DFT results

## PdAu₂CuIn₂ intermetallic (space group P3m1, #156)
GGA-PBEsol results
computed bandgap energy: 0.00 eV

## C₁₈H₁₉I₂FeN₆O₃S₂ (space group Cc, #9)
r2SCAN+rVV10 results
remark: doubtful: the run may have ended in a false, metastable or unconverged electronic or spin state
computed bandgap energy: 1.01 eV

## Hf3Ta4TiSi4 (space group Amm2), +2% biaxial strain in the (001) plane
r²SCAN results
computed bandgap energy: 0.00 eV

## lanthanum iridium oxide La₂IrO₅ (space group I4/m, #87), under an applied pressure of 7.5 GPa
SOGGA results
computed bandgap energy: 0.00 eV

## indium gallium aluminum phosphide InGa₄AlP₆ (space group Pmm2, #25)
DFT-LDA results
computed bandgap energy: 1.39 eV

## MnO (manganous oxide) (space group R3̄m, #166), -2.4% isotropic strain within the (0001) plane
r²SCAN results
computed bandgap energy: 1.83 eV
measured: unstrained MnO (Fm-3m): band gap 3.7 eV

## CaInVF6 (space group P312)
HSE results
computed bandgap energy: 3.40 eV

## C₃₀H₁₂O₄ (space group P1̄, #2), under an applied pressure of 6 GPa
DSH results
computed bandgap energy: 1.96 eV
measured: C30H12O4 (P-1): optical gap 2.2 eV (film, UV-vis absorption onset)

## W₂Mo₂S₂Te₅Se (space group Cm, #8)
r2SCAN0 results
computed bandgap energy: 2.09 eV

## PdAl₂ intermetallic (space group Fm3̄m, #225), -0.5% isotropic strain within the (110) plane
HSE12s results
computed bandgap energy: 0.00 eV

## Ru₂SiGe (space group P2₁, #4), keeping the Fe₂SiGe lattice
HSEsol results
computed bandgap energy: 0.59 eV
measured: unstrained RuSi0.5Ge0.5 (alloy, P213): band gap 0.2 eV (electrical transport)

## Ga₅Al₃Se₇S (space group P3m1, #156), under an applied pressure of 0.5 GPa
HSE06+D3 results
computed bandgap energy: 1.77 eV

## NpCuPO (space group P4/nmm), +2.4% uniaxial strain along [001], other dimensions held
HSE results
computed bandgap energy: 0.00 eV

## Heusler TaCo₂Al
PBEsol+DMFT results
computed bandgap energy: 0.00 eV

## WMoRuCo5 (space group C2), -1.6% uniaxial strain along [010]
r2SCAN+rVV10 results
computed bandgap energy: 0.00 eV

## lutetium copper silicide LuCu₂Si (space group Cmcm, #63)
vdW-DF-C09 results
computed bandgap energy: 0.00 eV

## NaHCl₂ (space group Pnnm, #58)
HSE results
computed bandgap energy: 6.89 eV

## Ga₂Se₂Te (space group I4₁md, #109), (001)-plane biaxial strain: +1.5%, cell clamped out of plane
GW (G0W0@HSE06) results
computed bandgap energy: 3.21 eV

## barium aluminum hafnium oxide BaAl₂HfO₆ (space group P4/mmm, #123)
LAK results
computed bandgap energy: 2.57 eV

## rubidium thallium scandium telluride RbTlSc₂Te₄ (space group P6̄m2, #187)
GAM results
computed bandgap energy: 0.85 eV

## Ca₄CoNi₃Ga₈ intermetallic (space group Cm, #8), keeping the Ba₄CoNi₃Ga₈ lattice
SG4 results
computed bandgap energy: 0.00 eV

## Cd₂Zn₃Ga₃ intermetallic (space group R32, #155), +1% isotropic strain within the (0001) plane
HSE results
computed bandgap energy: 0.00 eV

## yttrium copper silver oxide Y₂CuAgO₄ (space group P6̄m2, #187)
GW (G0W0@PBE) results
computed bandgap energy: 3.44 eV

## InSiGe2C3N (space group Pm)
HISS+SOC results
computed bandgap energy: 3.40 eV